How well do first-principles methods describe LaNi5Sn (P63/mmc)?

Lattice constant c. In the lab it is 19.944 Å and 19.99 Å (CeNi5Sn type). Calculations give 19.86 Å with DFT (PBE).

Lattice constant a. Experiment gives 4.958 Å. Calculations give 4.942 Å with DFT (PBE).